DFT results

Crystal & Space group & System & Functional & Remark & Volume [Å³/atom] & measured \\
\hline
monoclinic CrInTe4 & P2/m, monoclinic & -4.5% strain applied along the [010] axis & SevenNet-l3i5 (machine-learned potential) & - & 29 & - \\
MgPbZn2Se4 & I-42m & - & BEEF-vdW & - & 29 & - \\
monoclinic C10H10F6BrN2P & C2/m, monoclinic & - & rVV10 & - & 12 & - \\
monoclinic CrV3P4 & Pm, monoclinic & (001) biaxial strain, ε = -1% & DFT (r2SCAN) & - & 13 & - \\
rhombohedral K5AuBi2 & R-3m, rhombohedral & - & DFT (PBEsol) & - & 38 & - \\
tetragonal Pt6AlIn & I4/mmm, tetragonal & - & SG4 & - & 15 & - \\
hexagonal Ag2UF6 & P-62m, hexagonal & - & DFT (r2SCAN) & - & 14 & - \\
orthorhombic NiFeCo6 & Cmmm, orthorhombic & - & PET-OMat-S (machine-learned potential) & - & 11 & - \\
hexagonal Ni2Te & P63/mmc, hexagonal & - & DFT (r2SCAN) & - & 16 & - \\
orthorhombic AuSn & Immm, orthorhombic & - & DFT (r2SCAN) & doubtful: it relaxed to a cell whose proportions differ from the given one's by over 8% & 23 & AuSn (P63/mmc): volume 22.35 Å³/atom (diffraction) \\
orthorhombic copper(I) telluride (Cu2Te) & Cmcm, orthorhombic & (010) biaxial strain, ε = -1% & rVV10 & - & 20 & - \\
monoclinic Ca2Cu3PdGe2P2 & C2, monoclinic & - & PET-OMat-S (machine-learned potential) & - & 17 & - \\